Be₃ZnS₃Se in No. 156; mTASK; calculated band gap: 4.67 eV
Sc₂TiN₂ in No. 166, at the lattice parameters of Sc₂ZrN₂; HSE06; calculated band gap: 0.00 eV
CsTlCu2Br3Cl in P1, +2.4% biaxial strain in the (001) plane; HSE06; calculated band gap: 3.86 eV
Sc₂ZrAl₆ in No. 191; HSE06; calculated band gap: 0.00 eV
HgAl₂PbBr₄ in No. 12, at the lattice parameters of HgTl₂PbBr₄; HSE06 (remark: doubtful); calculated band gap: 0.27 eV
ThTeF₂ in No. 59, ε_[001] = -1.6%, uniaxial; r2SCAN+rVV10; calculated band gap: 1.66 eV
α-rhombohedral B; HSE06; calculated band gap: 2.12 eV; vs expt.: B (β, R-3m): band gap = 1.53 eV (direct)
ScPd₂Au in No. 123; HSE06; calculated band gap: 0.00 eV
Al₄NPAs₂ in No. 111, (001) biaxial strain, ε_∥ = +2%, ε_⊥ = 0; TM (remark: doubtful: the gap is so narrow that the bands may be crossed or inverted); calculated band gap: 0.05 eV
ZnMoO₄ in No. 88, pressure: 4 GPa; HSE06; calculated band gap: 3.18 eV; vs expt.: ZnMoO4 (P2/c): optical gap = 3.17 eV (at an unstated temperature, by optical absorption, on a powder of microcrystals)
MnSnAl in No. 131; AM05; calculated band gap: 0.00 eV
K₂Tl₃InBr₆ in No. 5, +1% (001) biaxial strain; HSE06; calculated band gap: 3.23 eV
FrCsKLaI6 in F-43m; HSE06; calculated band gap: 4.45 eV
wurtzite HgS; r2SCANh; calculated band gap: 0.38 eV; vs expt.: HgS (α (cinnabar), P3121): band gap = 2.03 eV (298 K, direct)
Mg₅Se₃Te₂ in No. 44; revTPSS; calculated band gap: 2.15 eV
beta-Si₃N₄ in No. 176; DD-r2SCANH; calculated band gap: 6.97 eV; vs expt.: Si3N4 (amorphous): band gap = 5.0 eV (approximate value)